Simulation summary

compound	symmetry	case	experiment	functional	computed band gap [eV]
(11-20) InGaS3 surface	#161	t_film = 6.4 Å	bulk InGaS3 (P61): band gap = 2.73 eV (imaging spectroscopic ellipsometry)	PBE0@PBE	2.79